First-principles data

compound & symmetry & system & theory & lowest direct QP gap from one-shot GW starting from r2SCAN [eV] & G₀W₀/r²SCAN gap difference E$_g$(direct) − E$_g$(fundamental) [eV] & lab value \\
\hline
trigonal Hf$_2$CO$_2$ & P$\bar{3}$m1 & - & G₀W₀@r2SCAN & 2.82 & 1.17 & - \\
K2ZnO2 & Ibam & start: r²SCAN & G₀W₀@r2SCAN & 4.50 & 0.00 & - \\
BPS4 & I222 & - & G₀W₀@r2SCAN & 4.12 & 0.18 & BPS4 (alloy, Ibam): band gap 3.3 eV (UV-vis-NIR spectroscopy) \\
cubic K$_2$PtF$_6$ & Fm$\bar{3}$m & - & G₀W₀@r2SCAN & 7.21 & 0.00 & - \\
α-Li$_2$O & - & start: r²SCAN & G₀W₀@r2SCAN & 8.72 & 0.52 & - \\